Simulation summary

PET-OMat-S (machine-learned potential) run on CHfN2Zr2 [C2], +1.2% uniaxial strain along [010] finished: volume = 12.4 Å³/atom
PET-MAD-S 1.6+D3(BJ) (machine-learned potential) run on O3SiZn [C2/m], +2% uniaxial strain along [010] finished: volume = 9.4 Å³/atom [experiment: unstrained O3SiZn (C2/c): volume = 11.05 Å³/atom (diffraction)]
SevenNet-l3i5 (machine-learned potential) run on Mn-Co-Pd-Ni compound MnCoPdNi [Pmm2], +2% biaxial strain in the (010) plane (remark: doubtful: it relaxed to a cell whose proportions differ from the given one's by over 8%) finished: volume = 12.4 Å³/atom
DFT (PBEsol) run on Br4Cd3F2 [I4/mmm], +1.6% biaxial strain in the (001) plane finished: volume = 30.4 Å³/atom
r2SCAN meta-GGA run on MgHgS2 [R3m] finished: volume = 24.3 Å³/atom
PBEsol+D3(BJ) run on Al4As3P [Pmm2], +3% biaxial strain in the (001) plane finished: volume = 22.2 Å³/atom
r2SCAN+rVV10 run on Ni-Fe compound NiFe [P-6m2] finished: volume = 11.0 Å³/atom [experiment: NiFe (P4/mmm): volume = 11.49 Å³/atom (diffraction)]
DFT (PBEsol) run on zirconium hydride (ZrH4) [Cmcm] finished: volume = 9.6 Å³/atom
GFN1-xTB (tight binding) run on cobalt nickel silicide (CoNi2Si6) [Immm], at 5 GPa finished: volume = 13.8 Å³/atom
MACE-MPA-0 (machine-learned potential) run on Ge3Hf3N8 [P-6] finished: volume = 14.8 Å³/atom
DFT (PBEsol) run on Mo-Pt-Al compound Mo6PtAl [Pm-3] finished: volume = 15.1 Å³/atom
DFT (PBEsol) run on YScGaN3 [I4mm] finished: volume = 12.0 Å³/atom